HSE06 predicts that Ba2SrWO6 (P21/c) has a calculated minimum direct energy gap of 4.53 eV, a calculated E_g (with SOC) of 4.43 eV, a density of 6.75 g/cm³ and a decomposition energy ΔE_d (compound minus competing phases) of -37 meV/atom. HSEsol predicts that rock-salt PbS has a calculated minimum direct energy gap of 0.60 eV, a calculated E_g (with SOC) of 0.10 eV, a density of 7.76 g/cm³ and a decomposition energy ΔE_d (compound minus competing phases) of -306 meV/atom. In experiments on it, the smallest direct gap is 0.41 eV (rocksalt, 300 K, direct), the band gap is 0.41 eV (powder, diffuse reflectance) and the density is 7500 kg/m³, or 7.5 g/cm³ (cubic, 299 K). HSE06 predicts that alpha-GeTe has a calculated minimum direct energy gap of 0.97 eV and a calculated E_g (with SOC) of 0.63 eV. Measurements on it find a band gap of 0.6 eV (distorted rock salt). HSE06 predicts that Ga3AlN4 (P63mc) has a calculated minimum direct energy gap of 3.81 eV, a calculated E_g (with SOC) of 3.80 eV, a density of 5.45 g/cm³ and a decomposition energy ΔE_d (compound minus competing phases) of 2 meV/atom. When Al0.25Ga0.75N (alloy, amorphous) is measured, the optical gap is 4.1 eV (film, from transmission cutoff near 300 nm, UV-visible transmission). When Ga3AlN4 (alloy, P63mc) is measured, the band gap is 3.95 eV (film, 106 nm, 300 K, spectroscopic ellipsometry). r2SCAN gives TiO2-II (Pbcn) a calculated minimum direct energy gap of 3.08 eV. In experiments on TiO2 (anatase, I41/amd), the smallest direct gap is 3.98 eV (experiment quoted from earlier work). HSE06 predicts that KAlHF3 (Cmmm) has a calculated minimum direct energy gap of 8.60 eV. HSE06 predicts that CaMgSn2Te4 (P4mm) has a calculated minimum direct energy gap of 0.80 eV. r2SCAN+rVV10 predicts that Sc2GeSe4 (R-3m) has a calculated minimum direct energy gap of 1.52 eV.